DFT results

Within PBE, orthorhombic As4In6NP (Pmm2, orthorhombic) is found to have an average volume per atom of 26.7 Å3/atom.

monoclinic AlGa3Sb4 (Cc, monoclinic) was studied in PET-OMat-S (machine-learned potential), where its average volume per atom equals 30.1 Å3/atom.

cubic Cl6KNb (F-43m, cubic) (+0.8% biaxial strain in the (001) plane) was studied in PBE+D3(BJ), where its average volume per atom equals 29.6 Å3/atom.

hexagonal close-packed Pd was studied in MEAM (force field), where its average volume per atom equals 14.7 Å3/atom. Experiment gives Pd (Fm-3m) a volume of 14.71 Å³/atom (diffraction).

Within LDA, HfZrSi2O8 (I-4m2) (-1.5% biaxial strain in the (001) plane) is found to have an average volume per atom of 10.4 Å3/atom.

Within PBE+D3(BJ), fluorite-type LaH2 (Fm-3m) is found to have an average volume per atom of 14.6 Å3/atom. Measurements on it find a volume of 15.00 Å³/atom (diffraction).

Within PBE+D3(BJ), orthorhombic AlB3N4 (Pmm2, orthorhombic) (at 3 GPa) is found to have an average volume per atom of 9.2 Å3/atom.

trigonal Ge3Si2Sn (P3m1, trigonal) was studied in PBEsol, where its average volume per atom equals 23.5 Å3/atom.

ZrNb2N3 (Immm) was studied in PBE, where its average volume per atom equals 11.2 Å3/atom.

Within r²SCAN, hexagonal B4LaRu6Th (P6/mmm, hexagonal) (-3% biaxial strain in the (10-10) plane) is found to have an average volume per atom of 13.1 Å3/atom.

La3In4Ge (I4/mcm) (+1.5% biaxial strain in the (110) plane) was studied in PBEsol, where its average volume per atom equals 27.6 Å3/atom.

Within MACE-MPA-0 (machine-learned potential), rhombohedral CrF12K4Pt (R-3m, rhombohedral) (+1.5% biaxial strain in the (0001) plane) is found to have an average volume per atom of 18.0 Å3/atom.

cubic O3ScY (Pm-3m, cubic) was studied in SevenNet-0 (machine-learned potential), where its average volume per atom equals 13.0 Å3/atom.

Within MACE-MPA-0 (machine-learned potential), CdZnSSe (P3m1) is found to have an average volume per atom of 25.0 Å3/atom.

tetragonal GeSiW (P4mm, tetragonal) was studied in LDA, where its average volume per atom equals 14.0 Å3/atom.

cubic O3SrTi was studied in RPBE, where its average volume per atom equals 12.5 Å3/atom. When it is measured, the volume is 11.91 Å³/atom (diffraction).